DFT results

Within HISS, rhombohedral CrMo2C2 in R-3m, rhombohedral (at the lattice parameters of VMo2C2) is found to have a net magnetic moment of 0.36 μB per atom.
Within rSCAN, cubic SrSiO3 in Pm-3m, cubic (-1.5% biaxial strain parallel to (001)) (remark: doubtful) is found to have a hole mass (harmonic mean over directions) of 0.928 m_e.
rhombohedral Sc3Sn2N4 in R-3m, rhombohedral was studied in PET-OMAD-S (machine-learned potential), where its lowest optical phonon at the zone centre (negative if imaginary) equals -78.65 cm⁻¹.
monoclinic C2As4O4Se3 in C2/c, monoclinic was studied in SevenNet-0+D3(BJ) (machine-learned potential), where its formation energy equals -0.22 eV per atom.
rhombohedral HfMo3C2N2 in R-3m, rhombohedral was studied in DFT-HSE06, where its volume equals 10.5 Å³ per atom.
Within PET-OMat-S (machine-learned potential), trigonal In4P2AsSb in P3m1, trigonal is found to have a volume of 29.7 Å³ per atom.
Within DFT (LDA), monoclinic C6H14O5 in C2, monoclinic (pressure: 6 GPa) is found to have a calculated band gap of 5.88 eV.
trigonal YTiTaO6 in P-31c, trigonal was studied in DFT-PBEsol, where its shear modulus (Hill average) equals 75.83 GPa, its Young's modulus (Hill average) equals 197.3 GPa, its elastic constant C11 equals 320.8 GPa, its elastic constant C12 equals 150.0 GPa and its elastic constant C13 equals 108.8 GPa.
Within PBEsol+DMFT, WCo4Rh4 in Cm is found to have a largest lasting moment of a d shell in the paramagnet of 0.632 μB, a largest instantaneous moment of a d shell of 1.612 μB and a mass enhancement of the quasiparticles of 1.700.
Within HSE06+D3, tetragonal CO2 in P4_2/mnm, tetragonal (pressure: 4 GPa) is found to have a volume of 11.8 Å³ per atom. As measured, CO2 (Pa-3) at ambient pressure has a volume of 14.82 Å³/atom (150 K, diffraction).
rhombohedral SrPdCuZn in R3m, rhombohedral was studied in DFT-PBEsol, where its density of states within about 0.2 eV of the Fermi level equals 0.416 states/eV per atom, its mean Fermi velocity equals 6.500 10⁵ m/s, its shear modulus (Hill average) equals 25.87 GPa, its Young's modulus (Hill average) equals 67.46 GPa, its elastic constant C11 equals 126.6 GPa and its elastic constant C12 equals 54.23 GPa.
Within DFT-r2SCAN, rhombohedral InGa2B2Bi5 in R3m, rhombohedral (+2.4% biaxial strain parallel to (0001)) is found to have a density of states within about 0.2 eV of the Fermi level of 0.172 states/eV per atom and a mean in-plane stress, positive in tension of 2.013 GPa.
tetragonal Rh3Ni3Ru2Al8 in P4/mmm, tetragonal was studied in SCAN, where its density of states within about 0.4 eV of the Fermi level equals 0.321 states/eV per atom.
Within DFT-r2SCAN, trigonal Nb3CoNi2Si3 in P3m1, trigonal is found to have a formation energy of -0.13 eV per atom.
Within LC-ωPBE, monoclinic S in C2/c, monoclinic (pressure: 3 GPa) is found to have a calculated band gap of 7.15 eV. Experiment gives S (native sulfur, Fddd) at ambient pressure a band gap of 2.6 eV (approximate).
Within DFT-HSE06, monoclinic Cs2CoSeSF in Cm, monoclinic (under uniaxial strain of +1% in the [11-20] direction) (remark: doubtful) is found to have a mean electron effective mass of 0.75 electron masses.
cubic HfPdCdAl in F-43m, cubic was studied in DFT-HSE06, where its bulk modulus equals 130 GPa.
RuNi3Cu4 in Cmm2 was studied in vdW-DF-C09, where its net magnetic moment equals 0.13 μB per atom.
Within MACE-MPA-0 (machine-learned potential), orthorhombic Li8SnPbO8 in Amm2, orthorhombic is found to have a lowest optical phonon at the zone centre (negative if imaginary) of 92.65 cm⁻¹.
rhombohedral Zr2IrCo3 in R-3m, rhombohedral was studied in PBEsol+DMFT, where its largest lasting moment of a d shell in the paramagnet equals 0.266 μB, its largest instantaneous moment of a d shell equals 1.498 μB and its mass enhancement of the quasiparticles equals 1.378.
tetragonal V4Pt5Pd in P4/mmm, tetragonal was studied in PET-MAD-S 1.6 (machine-learned potential), where its shear modulus (Hill average) equals 105.7 GPa, its Young's modulus (Hill average) equals 274.1 GPa, its elastic constant C11 equals 410.9 GPa, its elastic constant C12 equals 89.43 GPa, its elastic constant C13 equals 169.4 GPa and its elastic constant C33 equals 338.4 GPa.
ludlockite PbFe4As10O22 was studied in HISS (remark: not the ground state), where its largest spin moment on one atom equals 4.272 μB.
orthorhombic Co2PtNi2Al3 in Pmm2, orthorhombic was studied in DFT (LDA) (remark: doubtful: it includes the strain energy of another functional's geometry), where its formation energy equals -0.54 eV per atom.
tetragonal EuNiGa6 in P4/mmm, tetragonal was studied in DFT-r2SCAN, where its volume equals 17.8 Å³ per atom.